Simulation summary

ordered Mg0.5Zn0.5O (space group P4/mmm, #123), -1.5% biaxial strain in the (001) plane | vdW-DF-cx | energy relative to the unstrained cell: 4.011 meV/atom | mean in-plane stress, positive in tension: -4.995 GPa
Ti2IrPtSi4 (space group Pm), -1.5% biaxial strain in the (100) plane | PBE | density of states within about 0.2 eV of the Fermi level: 0.398 states/eV per atom
CuAlO2 (space group R3m, #160), at 1.5 GPa | PBE (remark: doubtful) | lattice constant c: 16.19 Å
ordered SrHf0.5Ti0.5O3 (space group Amm2, #38) | PBEsol (remark: without LO-TO splitting) | highest zone-center phonon: 782 cm-1
ZnNi2O4 (space group Fd-3m) | r2SCAN+rVV10 | magnetic moment: 0.29 μB/atom
WTiS3Te (space group P3m1, #156) | rev-vdW-DF2 | density: 6.269 g/cm³ | mean distance to the nearest neighbour: 2.479 Å | lattice constant a: 3.291 Å | lattice constant c: 12.86 Å | mean distance from the Ti site to its 6 nearest neighbours: 2.586 Å
ZrO2 (space group I4_1/amd, #141), on the lattice of TiO2 | vdW-DF-C09 | computed smallest direct gap: 3.893 eV [measured: unstrained ZrO2 (monoclinic, P21/c): smallest direct gap 5.3 eV (electron energy loss spectroscopy)]
ordered Sc0.4In0.2Al0.4N (space group C2/m, #12) | PBEsol | shortest distance from Sc to its first shell of neighbours: 2.122 Å | longest distance from Sc to its first shell of neighbours: 2.353 Å